chalcopyrite AgAlSe2 (I-42d) by r2SCAN+D3 -> ΔHf -0.7 eV atom⁻¹
Bi4GeTe7 (#164) by r2SCAN+rVV10 -> ΔHf -0.2 eV atom⁻¹; vs lab value: formation enthalpy = -231.7 kJ/mol (298 K, EMF)
neodymium orthoferrite (NdFeO3) by revPBE -> ΔHf -2.2 eV atom⁻¹; vs lab value: formation enthalpy = -1358 kJ/mol (298.15 K, solid-state electrochemical cells and DSC)
BaLa2In2Se7 (#55) by vdW-DF2 -> ΔHf -1.5 eV atom⁻¹
MnP-type PtGe (Pnma) by rev-vdW-DF2 -> ΔHf -0.5 eV atom⁻¹; vs lab value: formation enthalpy = -90.79 kJ/mol, or -0.4705 eV/atom (direct synthesis calorimetry)
rutile TiO2 (P42/mnm) by DFT-HSE06 -> ΔHf -3.2 eV atom⁻¹; vs lab value: formation enthalpy = -944.75 kJ/mol, or -3.2639 eV/atom (rutile, 298.15 K, oxygen combustion calorimetry)
chalcopyrite CuGaTe2 (I-42d) by vdW-DF-cx -> ΔHf -0.2 eV atom⁻¹; vs lab value: formation enthalpy = -168.2 kJ/mol
Pd2ZrIn (Fm-3m) by MS2 -> ΔHf -0.7 eV atom⁻¹
cubic Cs2AgBiCl6 by r2SCAN+rVV10, corrected for spin-orbit coupling -> ΔHf -1.6 eV atom⁻¹
NaSc(SeO3)2 (#62) by r2SCANh -> ΔHf -1.9 eV atom⁻¹
TmPt3 (#221) by PET-OMat (a learned potential that was trained on PBE), at its own relaxed structure and not DFT's -> ΔHf -1.1 eV atom⁻¹; vs lab value: formation enthalpy = -364.4 kJ/mol (powder, direct synthesis calorimetry)
LaIn3 (#221) by SCAN -> ΔHf -0.6 eV atom⁻¹; vs lab value: formation enthalpy = -49.94 kcal/mol (AuCu3 type, 298 K, DTA)